{"compound": "Sr3ClF5", "space_group": "Amm2", "method": "DFT (r2SCAN)", "magnetization M [μB/atom]": 0.00}
{"compound": "Si2ON2", "space_group": "Cmc2_1", "method": "r²SCAN+rVV10", "bulk modulus K [GPa]": 126}
{"compound": "Lu2GeTe", "space_group": "R-3m", "method": "r²SCAN+rVV10", "computed band gap [eV]": 0.00}
{"compound": "As2O3Te2Cl8", "space_group": "P-43m", "method": "r²SCAN+rVV10", "average volume per atom [Å³/atom]": 29.1}
{"compound": "CaAuBi", "space_group": "P-62m", "method": "DFT (r2SCAN)", "ΔH_f [eV atom⁻¹]": -0.69}
{"compound": "Zn3O2Se", "space_group": "Cmc21", "method": "hybrid DFT (HSE06)", "average volume per atom [Å³/atom]": 14.8}
{"compound": "AlSeCl", "space_group": "Pnma", "system": "gap: HSE06", "method": "the Bethe-Salpeter equation (on r²SCAN's bands)", "E_b^BSE (lowest singlet exciton) [eV]": 0.519, "first bright exciton energy above S_1 [meV]": 248, "total oscillator strength of the lowest bright exciton [per nm³]": 0.89, "oscillator strength f of the lowest-energy bright exciton, maximized over light polarization [per nm³]": 2.7, "singlet–triplet exchange splitting of the lowest exciton [meV]": 83.8}
{"compound": "CsPbF3", "space_group": "Cm", "method": "DFT (PBEsol)", "computed direct band gap [eV]": 4.39}
{"compound": "Rh3InN", "space_group": "Pm-3m", "method": "the learned potential PET-MAD, at its own relaxed structure and not DFT's", "MLIP-relaxed volume [Å³/atom]": 13.56, "formation energy ΔE_f with structures relaxed and evaluated by a machine-learned interatomic potential [eV atom⁻¹]": -0.179, "MLIP energy above competing phases (MLIP-relaxed structures) [meV atom⁻¹]": 33}
{"compound": "Sr3Nb2O7", "space_group": "I4/mmm", "method": "r²SCAN+rVV10", "current spin polarisation (positive for majority spin) [%]": 0.0, "Fermi velocity (RMS average) [10⁵ m/s]": 5.62, "lowest intraband plasma frequency over all polarization directions [eV]": 0.77, "electron mean free path–resistivity product λρ_0 [10⁻¹⁶ Ω m²]": 23.0, "resistivity times electron mean free path along the axis where the product is smallest [10⁻¹⁶ Ω m²]": 15.6, "worst-axis ρλ product [10⁻¹⁶ Ω m²]": 407.2}
{"compound": "Ba2HfTiO6", "space_group": "Amm2", "method": "DFT (r2SCAN)", "remark": "without LO-TO splitting", "top zone-centre optical mode [cm-1]": 715}
{"compound": "Sr2TiO3(TeO3)", "space_group": "R3", "method": "hybrid DFT (HSE06)", "computed band gap [eV]": 3.71}
{"compound": "TaOF3", "space_group": "Cmcm", "method": "hybrid DFT (HSE06)", "computed band gap [eV]": 4.82}
{"compound": "Bi4PdSe6", "space_group": "R-3m", "method": "rev-vdW-DF2", "crystal density [g cm⁻³]": 7.94, "E_hull (compound itself excluded from the hull) [meV atom⁻¹]": 64, "electronic density of states at the Fermi level N(E_F) [per eV per atom]": 0.02}
{"compound": "KOs2O6", "space_group": "Fm-3m", "experiment": "KOs2O6 (Fd-3m): volume = 14.25 Å³/atom (diffraction)", "method": "DFT (PBEsol)", "average volume per atom [Å³/atom]": 12.2}
{"compound": "SrGa2O4", "space_group": "P6322", "experiment": "SrGa2O4 (P21/c): volume = 14.42 Å³/atom (diffraction)", "method": "hybrid DFT (HSE06)", "average volume per atom [Å³/atom]": 15.1}
{"compound": "A-type Sc2O3", "experiment": "Sc2O3 (Ia-3): band gap = 5.7 eV, density = 3.86 g/cm³ (calculated theoretical (pore-free) density)", "method": "hybrid DFT (HSE06)", "computed direct band gap [eV]": 5.66, "crystal density [g cm⁻³]": 4.18}
{"compound": "NaPtB", "space_group": "Cmce", "method": "r²SCAN, from the optical spectrum", "conduction-electron plasma energy [eV]": 4.58}
{"compound": "Na3LuTiO5", "space_group": "C2/m", "method": "hybrid DFT (HSE06)", "high-frequency relative permittivity": 3.48, "lowest zone-center optical phonon frequency [cm-1]": 84, "highest zone-centre vibrational frequency including the LO shift [cm-1]": 672}
{"compound": "Li2Hg2GeTe5", "space_group": "C2", "method": "hybrid DFT (HSE06)", "average volume per atom [Å³/atom]": 32.2}
{"compound": "KC8", "space_group": "Pmmm", "method": "DFT (r2SCAN)", "magnetization M [μB/atom]": 0.00}
{"compound": "HfCu2", "space_group": "I4/mmm", "method": "phonons alone in PBEsol, at 300 K", "300 K mean free path of conduction electrons [nm]": 6.9}
{"compound": "Ti2O2N", "space_group": "P-3m1", "method": "r²SCAN+rVV10", "computed band gap [eV]": 0.00}
{"compound": "ScMo2B4", "space_group": "Immm", "method": "anisotropic Eliashberg theory in r²SCAN", "T_c (anisotropic Eliashberg, r2SCAN) [K]": 1.1}